{"compound": "ZnO", "space_group": "F-43m", "method": "PET-OMat-S (machine-learned potential)", "remark": "without LO-TO splitting", "top zone-centre optical mode [cm^-1]": 361, "experiment": "ZnO (P63mc): highest zone-centre phonon = 552 cm⁻¹ (the silent B1 mode, at 10 K, by inelastic neutron scattering, on a single crystal)"}
{"compound": "ordered Ge0.5Si0.5O2", "space_group": "Cmmm", "system": "+2% biaxial strain in (001), no Poisson relaxation", "method": "HSE06@PBE", "theoretical lowest direct bandgap [eV]": 4.574}